DFT results

TiTa2SnC4 [R3m] by WC -> density of states within about 0.2 eV of the Fermi level 0.142 states/eV per atom
IrNiSi4 [R-3m], uniaxially strained by +1.6% along [0001] by WC -> density of states within about 0.2 eV of the Fermi level 0.217 states/eV per atom
MgTaCo4Ga2 [P4/mmm], uniaxially strained by +2.25% along [110] by revTPSS -> density of states within about 0.2 eV of the Fermi level 0.492 states/eV per atom, spin polarisation near the Fermi level 63.16 %, largest spin moment on one atom 0.383 μB
MgZnPt6 [Fm-3m], -0.8% biaxial strain in the (111) plane by r²SCAN -> density of states within about 0.2 eV of the Fermi level 0.855 states/eV per atom, energy relative to the unstrained cell 2.384 meV/atom, mean in-plane stress, positive in tension -3.346 GPa
Sr5CaHg4 [P4/mmm] by PBEsol -> density of states within about 0.2 eV of the Fermi level 0.732 states/eV per atom
Mn2Ga2Si [P-3m1] by WC -> density of states within about 0.2 eV of the Fermi level 0.597 states/eV per atom, spin polarisation near the Fermi level 31.57 %, largest spin moment on one atom 1.809 μB
Au2CdZn [P4/mmm], P4/mmm before relaxation by MS1 -> density of states within about 0.2 eV of the Fermi level 0.226 states/eV per atom, mean Fermi velocity 13.11 10⁵ m/s
ScAuAl [P-62m], constrained to the ScAuIn lattice by r²SCAN -> density of states within about 0.2 eV of the Fermi level 0.291 states/eV per atom
1T-titanium(IV) telluride [P-3m1], -1% equibiaxial strain in (11-20) by LDA -> density of states within about 0.2 eV of the Fermi level 0.508 states/eV per atom, mean Fermi velocity 4.071 10⁵ m/s
CaCuO2 [P4/mmm], +3.6% shear strain between [001] and [100] by r²SCAN -> density of states within about 0.2 eV of the Fermi level 0.173 states/eV per atom, mean Fermi velocity 6.796 10⁵ m/s, energy relative to the unstrained cell 1.926 meV/atom, shear stress 1.478 GPa
V2GaC [R-3m] by HSE12s -> density of states within about 0.2 eV of the Fermi level 0.469 states/eV per atom, mean Fermi velocity 4.058 10⁵ m/s
Ni4CoSn [C2/m] by rVV10+SOC -> density of states within about 0.2 eV of the Fermi level 1.092 states/eV per atom, largest spin moment on one atom 1.318 μB, largest orbital moment on one atom, in size 0.079 μB
Dy2O3 [P-3m1] by PBEsol -> density of states within about 0.2 eV of the Fermi level 2.359 states/eV per atom, spin polarisation near the Fermi level -100 %, largest spin moment on one atom 4.827 μB
palladium monoselenide [R-3m], constrained to the PtSe lattice by r²SCAN+rVV10 -> density of states within about 0.2 eV of the Fermi level 0.534 states/eV per atom, mean Fermi velocity 6.539 10⁵ m/s, shear modulus (Hill average) 17.09 GPa, Young's modulus (Hill average) 46.64 GPa, elastic constant C11 103.7 GPa, elastic constant C12 69.07 GPa
VSi4C5 [R3m] by PBEsol -> density of states within about 0.2 eV of the Fermi level 0.236 states/eV per atom, spin polarisation near the Fermi level -25.79 %, largest spin moment on one atom 0.366 μB
Mo4Co3Ir [Pmm2], P = 4 GPa by LDA -> density of states within about 0.2 eV of the Fermi level 0.930 states/eV per atom
WCo2Al [Fm-3m] by PBEsol -> density of states within about 0.2 eV of the Fermi level 1.095 states/eV per atom, mean Fermi velocity 2.177 10⁵ m/s, spin polarisation near the Fermi level -47.52 %, elastic constant C11 237.4 GPa, elastic constant C12 246.1 GPa, elastic constant C44 133.0 GPa
MnCdS2 [P-4m2], constrained to the MnCoS2 lattice by r²SCAN+rVV10 -> density of states within about 0.2 eV of the Fermi level 0.154 states/eV per atom, mean Fermi velocity 2.746 10⁵ m/s, spin polarisation near the Fermi level -23.42 %, largest spin moment on one atom 4.063 μB
GeSiC [Ima2], P = 6 GPa by WC -> density of states within about 0.2 eV of the Fermi level 0.363 states/eV per atom
BaSc2FeO6 [R-3] by WC -> density of states within about 0.2 eV of the Fermi level 0.539 states/eV per atom, spin polarisation near the Fermi level -100 %, largest spin moment on one atom 1.620 μB
MoWGe2Si2 [C2/m], P = 2.5 GPa by PBEsol -> density of states within about 0.2 eV of the Fermi level 0.134 states/eV per atom
MnFe3 [Pmma] by HSE06 -> density of states within about 0.2 eV of the Fermi level 0.362 states/eV per atom, spin polarisation near the Fermi level -46.48 %, largest spin moment on one atom 3.578 μB
Nb2WMo5 [Imm2] by HSE06 -> density of states within about 0.2 eV of the Fermi level 0.377 states/eV per atom
Hf [Pm-3n] by LDA -> density of states within about 0.2 eV of the Fermi level 2.363 states/eV per atom
distrontium iridium tetroxide [P2/m] by r²SCAN -> density of states within about 0.2 eV of the Fermi level 0.213 states/eV per atom, spin polarisation near the Fermi level -98.00 %, shear modulus (Hill average) 44.21 GPa, Young's modulus (Hill average) 113.6 GPa, largest spin moment on one atom 0.488 μB, Poisson's ratio (Hill average) 0.285; vs expt.: Sr2IrO4 (single-layer Ruddlesden-Popper, tetragonal, I41/acd): ordered moment 0.29 μB (for Ir, neutron powder diffraction)
LaCrC2 [Amm2], at 8 GPa by OFR2 -> density of states within about 0.2 eV of the Fermi level 0.364 states/eV per atom, mean Fermi velocity 3.102 10⁵ m/s, spin polarisation near the Fermi level 24.56 %, largest spin moment on one atom 1.749 μB
Fe3Ni [P2/m], uniaxially strained by -1% along [100] by PBEsol -> density of states within about 0.2 eV of the Fermi level 1.050 states/eV per atom, mean Fermi velocity 2.663 10⁵ m/s, spin polarisation near the Fermi level -34.40 %, largest spin moment on one atom 2.433 μB, energy relative to the unstrained cell 1.420 meV/atom, uniaxial stress, positive in tension -3.565 GPa
PdNiSn [P4/nmm] by vdW-DF2 -> density of states within about 0.2 eV of the Fermi level 0.321 states/eV per atom
MnFeSe2 [P-4m2], uniaxially strained by +1.5% along [001] by rev-vdW-DF2 -> density of states within about 0.2 eV of the Fermi level 0.854 states/eV per atom, mean Fermi velocity 2.400 10⁵ m/s, spin polarisation near the Fermi level 8.03 %, largest spin moment on one atom 1.717 μB, energy relative to the unstrained cell 0.427 meV/atom, uniaxial stress, positive in tension 0.558 GPa
TaTi2SiC4 [P3m1] by AM05 -> density of states within about 0.2 eV of the Fermi level 0.294 states/eV per atom
AuGaSeTe [P-6m2], on the lattice of InGaSeTe by optB88-vdW -> density of states within about 0.2 eV of the Fermi level 0.416 states/eV per atom
Ti3Se2Te4 [P-3m1], on the lattice of Zr3Se2Te4 by HSE06+D3(BJ) -> density of states within about 0.2 eV of the Fermi level 0.293 states/eV per atom